compound, space group, case, theory, volume [Å^3/atom], observed
wurtzite GaN, -, "(11-20) biaxial strain, ε = -1.5%", GFN1-xTB (tight binding), 13, unstrained GaN (P63mc): volume = 11.52 Å³/atom (diffraction)
ordered Sc0.25Al0.75N, Pm-3m, under an applied pressure of 12 GPa, PBE, 9, -
Mg2CdPb, Pmm2, -, MACE-MPA-0 (machine-learned potential), 24, -
Ba2O6ReW, Fm-3m, -, CHGNet 0.3.0 (machine-learned potential), 14, -
ordered Hf0.5Zr0.5O2, P2_1/c, -, SevenNet-l3i5+D3(BJ) (machine-learned potential), 13, -
A15 V3Si, Pm-3n, at 8 GPa, PET-OMat-S (machine-learned potential), 12, V3Si (Pm-3n) at ambient pressure: volume = 13.30 Å³/atom (diffraction)
BrLi, P6_3/mmc, -, PBE+D3(BJ), 20, BrLi (Fm-3m): volume = 20.81 Å³/atom (diffraction)
Al2GaN3, P3m1, "(11-20) biaxial strain, ε = -1%", PBEsol, 11, -
In5AlN6, P3m1, -0.75% biaxial strain in the (0001) plane, GFN1-xTB (tight binding), 16, -
MnNb2Si6, C222, -, PBEsol, 14, -
NNb, I4_1md, -, SevenNet-0 (machine-learned potential), 11, NNb (Fm-3m): volume = 10.50 Å³/atom (diffraction)
CNTi2, P-3m1, -, PET-MAD-S 1.6 (machine-learned potential), 10, -